Simulation summary

full-Heusler GeMnRh₂(110) slab, film thickness 8.5 Å by r2SCAN → theoretical energy gap 0.00 eV
BeP₂Sn, thin (110)-oriented layer, approximately 10 Å thick, indexed in the ordered unit cell, with As on the outermost P sites by HSE06@PBE → theoretical energy gap 0.87 eV
ferroelectric LiTaO3 (R3c), (11-20) surface, 5.1 Å film by RPBE → theoretical energy gap 3.84 eV; vs experimental value: bulk LiTaO3 (R3c): band gap 4.7 eV
MoSi₄W (Cmme, #67) by r2SCAN → theoretical energy gap 0.00 eV
AsGa₃P₂(010) slab (Imm2, #44), film thickness 5.8 Å by HSE06@PBE → theoretical energy gap 0.73 eV
CdMgS₄Zn₂(112̄0) slab (P3m1, #156), film thickness 7.8 Å by PBE → theoretical energy gap 2.85 eV
galena (PbS) (Fm-3m), (110) surface, 10.6 Å film by PBE (remark: doubtful: the gap is so narrow that the bands may be crossed or inverted) → theoretical energy gap 0.09 eV; vs experimental value: bulk PbS (NaCl type, Fm-3m): band gap 0.42 eV (300 K, direct)
N₂NbOSc (Cmmm, #65) by PBE → theoretical energy gap 1.19 eV
CN₂Nb₂W(010) slab (Amm2, #38), film thickness 17.7 Å by PBEsol → theoretical energy gap 0.00 eV
rock-salt InAs (Fm-3m), (001) surface, 8.6 Å film by PBE+D3(BJ) → theoretical energy gap 0.00 eV; vs experimental value: bulk InAs (cubic, F-43m): band gap 0.36 eV (300 K)
Ge₆Pb₂Si₃Sn(101̄0) slab (P31m, #157), film thickness 18.7 Å by HSEsol → theoretical energy gap 0.00 eV
Ga₂SeTe (R3m, #160) by PBE+D3(BJ) → theoretical energy gap 0.37 eV; vs experimental value: GaTe0.5Se0.5 (alloy, monoclinic, C2/m): band gap 1.8 eV (nanostructure, photoluminescence)
HgSTeZn(112̄0) slab (P3m1, #156), film thickness 4.3 Å by PBE → theoretical energy gap 2.00 eV
Cd₂O₄Si (Pbam, #55) by HSE06+D4 → theoretical energy gap 2.40 eV
InAl2N3 (R3) by PBE → theoretical energy gap 1.84 eV
CLiNaO₃ (C2/m, #12) by HSE06@PBE → theoretical energy gap 6.00 eV